Compound, Space group, Case, experiment, Method, Result
tetragonal CaRh2Si2, No. 139, -, -, PET-OMAD-S (machine-learned potential), shear modulus (Hill average) 71.88 GPa; Young's modulus (Hill average) 180.9 GPa; elastic constant C11 221.6 GPa; elastic constant C12 95.45 GPa; elastic constant C13 78.21 GPa; elastic constant C33 182.9 GPa
tetragonal HfTaC2, No. 123, -, "HfTaC2 (alloy, Fm-3m): Young's modulus 523.8 GPa", PET-OMAD-S (machine-learned potential), shear modulus (Hill average) 167.8 GPa; Young's modulus (Hill average) 416.5 GPa; highest zone-centre vibration of the computed cell 631.7 cm⁻¹; energy of mixing from TaC and HfC in the Fm-3m structure -39.30 meV/atom; Poisson's ratio (Hill average) 0.241; longitudinal speed of sound in a polycrystal 5.960 km/s
Mg2AgRh, Fm-3m, -, -, PET-OMAD-S (machine-learned potential), shear modulus (Hill average) 21.15 GPa; Young's modulus (Hill average) 59.02 GPa; highest zone-centre vibration of the computed cell 290.6 cm⁻¹; energy of mixing from MgRh and MgAg in the Pm-3m structure -19.17 meV/atom; Poisson's ratio (Hill average) 0.395
rhombohedral NaInO2, No. 166, [0001] axis strained uniaxially by -2.25%, -, PBEsol, shear modulus (Hill average) 62.64 GPa; Young's modulus (Hill average) 157.1 GPa; elastic constant C11 229.6 GPa; elastic constant C12 78.88 GPa; elastic constant C13 54.51 GPa
3R-AgInO2, -, P = 8 GPa, -, PBEsol, shear modulus (Hill average) 24.18 GPa; Young's modulus (Hill average) 69.07 GPa; elastic constant C11 207.7 GPa; elastic constant C12 101.7 GPa; elastic constant C13 125.0 GPa
AgCl, P63mc, -, "AgCl (Fm-3m): Young's modulus 20 GPa; AgCl (cerargyrite, Fm-3m): Poisson's ratio 0.41; AgCl (rock salt, Fm-3m): shear modulus 8.1 GPa (300 K, Hill average of single-crystal constants, ultrasonic pulse), longitudinal speed of sound 3.132 km/s (293 K, Hill average of single-crystal constants, ultrasonic pulse), transverse speed of sound 1.194 km/s (295 K, Hill average of single-crystal elastic constants, ultrasonic pulse)", PBEsol, shear modulus (Hill average) 2.42 GPa; Young's modulus (Hill average) 7.10 GPa; energy relative to the rocksalt structure 16.66 meV/atom; Poisson's ratio (Hill average) 0.469; longitudinal speed of sound in a polycrystal 2.995 km/s; transverse speed of sound in a polycrystal 0.720 km/s
trigonal Pt2Ga3, No. 164, -, -, PET-OMAD-S (machine-learned potential), shear modulus (Hill average) 44.41 GPa; Young's modulus (Hill average) 120.4 GPa; elastic constant C11 187.1 GPa; elastic constant C12 102.1 GPa; elastic constant C13 111.8 GPa; elastic constant C33 233.2 GPa
SiGe, P-6m2, +1.2% biaxial strain in the (0001) plane, -, PBEsol, shear modulus (Hill average) 54.86 GPa; Young's modulus (Hill average) 132.1 GPa; elastic constant C11 155.5 GPa; elastic constant C12 37.86 GPa; elastic constant C13 25.16 GPa
rock-salt CaO, Fm-3m, -, "shear modulus 76.1 GPa (polycrystal, 298 K), Young's modulus 181 GPa (polycrystal, 273 K), C11 223 GPa (NaCl type, single crystal, 298 K), C12 59 GPa (NaCl type, single crystal, 298 K, adiabatic), C44 80.6 GPa (lime, single crystal, 298 K)", PBEsol, shear modulus (Hill average) 80.29 GPa; Young's modulus (Hill average) 195.7 GPa; elastic constant C11 229.4 GPa; elastic constant C12 59.28 GPa; elastic constant C44 77.27 GPa
rhombohedral W3Nb2, No. 166, -, -, SevenNet-l3i5 (machine-learned potential), shear modulus (Hill average) 56.71 GPa; Young's modulus (Hill average) 158.1 GPa; elastic constant C11 317.8 GPa; elastic constant C12 207.7 GPa; elastic constant C13 212.1 GPa; elastic constant C33 326.1 GPa
cubic LiZnP, No. 216, -, -, PBEsol, shear modulus (Hill average) 55.10 GPa; Young's modulus (Hill average) 131.1 GPa; elastic constant C11 135.2 GPa; elastic constant C12 38.18 GPa; elastic constant C44 60.00 GPa; Poisson's ratio (Hill average) 0.190
hexagonal Mo2CGe, No. 187, -, -, SevenNet-l3i5 (machine-learned potential), shear modulus (Hill average) 66.18 GPa; Young's modulus (Hill average) 178.5 GPa; elastic constant C11 288.5 GPa; elastic constant C12 143.1 GPa; elastic constant C13 141.6 GPa; elastic constant C33 347.1 GPa
face-centered cubic Zr, -, -, "Zr (hcp, P63/mmc): shear modulus 34.1 GPa, Young's modulus 98 GPa; Zr (α (hcp), P63/mmc): Poisson's ratio 0.35 (298 K)", PET-MAD-S 1.6 (machine-learned potential), shear modulus (Hill average) 16.72 GPa; Young's modulus (Hill average) 46.58 GPa; elastic constant C11 75.60 GPa; elastic constant C12 71.01 GPa; elastic constant C44 45.31 GPa; Poisson's ratio (Hill average) 0.393
rhombohedral RbYS2, No. 166, -, -, PET-OMAD-S (machine-learned potential), shear modulus (Hill average) 27.23 GPa; Young's modulus (Hill average) 67.83 GPa; elastic constant C11 86.44 GPa; elastic constant C12 23.82 GPa; elastic constant C13 25.35 GPa; elastic constant C33 78.06 GPa
rock salt BaS, -, P = 1.5 GPa, -, LDA, shear modulus (Hill average) 28.64 GPa; Young's modulus (Hill average) 73.73 GPa; elastic constant C11 133.4 GPa; elastic constant C12 19.91 GPa; elastic constant C44 17.44 GPa
delafossite CuAlO2, No. 166, -, -, PBEsol, shear modulus (Hill average) 82.57 GPa; Young's modulus (Hill average) 215.2 GPa; elastic constant C11 301.6 GPa; elastic constant C12 77.06 GPa; elastic constant C13 94.57 GPa; elastic constant C33 581.0 GPa
Co2IrAl3, P-3m1, -, -, PET-OMAD-S (machine-learned potential), shear modulus (Hill average) 100.9 GPa; Young's modulus (Hill average) 258.4 GPa; highest zone-centre vibration of the computed cell 382.0 cm⁻¹; energy of mixing from CoAl and IrAl in the Pm-3m structure 11.15 meV/atom; Poisson's ratio (Hill average) 0.280; longitudinal speed of sound in a polycrystal 6.065 km/s
rock salt ScP, -, -, -, PET-OMAD-S (machine-learned potential), shear modulus (Hill average) 58.77 GPa; Young's modulus (Hill average) 147.6 GPa; elastic constant C11 240.7 GPa; elastic constant C12 30.81 GPa; elastic constant C44 39.03 GPa; highest zone-centre vibration of the computed cell 330.4 cm⁻¹
trigonal MgZnTe2, No. 156, -, -, PBEsol, shear modulus (Hill average) 15.47 GPa; Young's modulus (Hill average) 41.30 GPa; elastic constant C11 63.52 GPa; elastic constant C12 31.76 GPa; elastic constant C13 27.04 GPa
rhombohedral CaCN2, No. 166, -, -, SevenNet-l3i5 (machine-learned potential), shear modulus (Hill average) 22.99 GPa; Young's modulus (Hill average) 62.32 GPa; elastic constant C11 99.93 GPa; elastic constant C12 40.43 GPa; elastic constant C13 51.38 GPa; elastic constant C33 192.4 GPa
antifluorite Mg2Si, -, [110] axis strained uniaxially by -0.75%, "unstrained Mg2Si (Fm-3m): shear modulus 47.6 GPa (Voigt average from measured stiffnesses), Poisson's ratio 0.18; unstrained Mg2Si (antifluorite, Fm-3m): Young's modulus 120 GPa", PBEsol, "shear modulus (Hill average) 44.95 GPa; Young's modulus (Hill average) 107.0 GPa; energy relative to the unstrained cell 0.463 meV/atom; uniaxial stress, positive in tension -0.843 GPa; Poisson's ratio (Hill average) 0.190; longitudinal speed of sound in a polycrystal 7.610 km/s"
orthorhombic SrPd2P2, No. 69, -, -, PET-OMAD-S (machine-learned potential), shear modulus (Hill average) 53.45 GPa; Young's modulus (Hill average) 138.5 GPa; elastic constant C11 174.2 GPa; elastic constant C12 67.89 GPa; elastic constant C13 86.57 GPa; elastic constant C33 191.0 GPa
L12 TaRh3, -, -, -, PET-OMAD-S (machine-learned potential), shear modulus (Hill average) 151.4 GPa; Young's modulus (Hill average) 382.2 GPa; elastic constant C11 416.7 GPa; elastic constant C12 193.8 GPa; elastic constant C44 185.8 GPa; highest zone-centre vibration of the computed cell 246.5 cm⁻¹
Al3P2N, Cmc21, -, -, PET-OMat-S (machine-learned potential), shear modulus (Hill average) 58.68 GPa; Young's modulus (Hill average) 148.8 GPa; highest zone-centre vibration of the computed cell 612.3 cm⁻¹; energy of mixing from AlN and AlP in the P63mc structure 106.1 meV/atom; Poisson's ratio (Hill average) 0.268; Vickers hardness (empirical estimate) 8.860 GPa